First-principles data

Within LDA (VWN), Ni₄BC (space group I422) is found to have an electronic density of states near the Fermi level (within about 0.2 eV) of 0.540 states/eV per atom.
Within PBEsol, ordered TaSi₀.₅Ge₀.₅ (space group Pmm2) (uniaxially strained by +1.5% along [010], zero transverse strain) is found to have a mean nearest-neighbour distance of 2.690 Å, a min. Ta–1NN distance of 2.678 Å and a maximum distance from Ta to its first-shell neighbors of 3.175 Å.
ZnSnCSe (space group I2₁2₁2₁) ([010] axis strained uniaxially by +1.5%) was studied in PBE (remark: doubtful: the gap is so narrow that the bands may be crossed or inverted), where its calculated energy gap equals 0.0 eV.
Within PBEsol, Ti₂AlCu (space group P4mm) (with the lattice vectors of Ti₂CoCu) is found to have a mean nearest-neighbour distance of 2.546 Å and a ⟨d⟩ from the Al site to its 14 NNs of 2.749 Å.
Within rev-vdW-DF2, CrNbAs₂Cl₂ (space group P6̄m2) is found to have a calculated energy gap of 0.0 eV.
A nanosheet of ScAsSe₂Te (with the lattice vectors of ScSbSe₂Te) was studied in PBE (remark: doubtful), where its conduction band minimum below the vacuum level equals 4.7 eV.
AlBN₂ (space group P3̄m1) was studied in rVV10, where its atomic volume equals 13 Å³ per atom.
ordered Si₀.₅Ge₀.₅ (space group R3m) was studied in PBE (remark: doubtful), where its orientationally averaged electronic relative permittivity ε_r,∞ equals 14.85 and its isotropically averaged refractive index n(λ → ∞) equals 3.854.
MgLa2WO6 (space group R-3) (+2.4% biaxial strain in the (11-20) plane) was studied in PET-OMat-S (machine-learned potential), where its strain energy per atom equals 0.497 meV/atom and its mean biaxial stress (tension positive) equals 2.235 GPa.
Within PBEsol, SnSi₄C (space group P3m1) ((0001) in-plane biaxial strain of +1.6%) is found to have a calculated energy gap of 0.0 eV.
Within PET-MAD-S 1.6 (machine-learned potential), rock-salt AgCl (space group Fm3̄m) ((001) in-plane biaxial strain of +1%) is found to have an atomic volume of 22 Å³ per atom. In the lab, unstrained AgCl (Fm-3m) shows a volume of 21.33 Å³/atom (diffraction).
Within PBE, a sheet of HfZrS4 (+1% uniaxial strain in its plane, at right angles to a shortest lattice vector) is found to have an ionization potential (IP) of 6.4 eV.
HfZr3O8 (space group Amm2) (+0.75% biaxial strain in the (001) plane) was studied in PBE (remark: doubtful), where its hole conductivity effective mass (directional harmonic mean) equals 1.536 m_e.
Within LDA, Co₂NiAl (space group Pmmm) is found to have a calculated energy gap of 0.0 eV.
Within GFN1-xTB (tight binding), wurtzite InN (space group P63mc) (+3% biaxial strain in the (0001) plane) is found to have a strain energy per atom of 12.46 meV/atom and a mean biaxial stress (tension positive) of 3.699 GPa.
Within PBE, WReO₆ (space group P4/mmm) ((110) in-plane biaxial strain of -3%) is found to have an out-of-plane strain ε_⊥ for the (110) orientation of 2.384 %.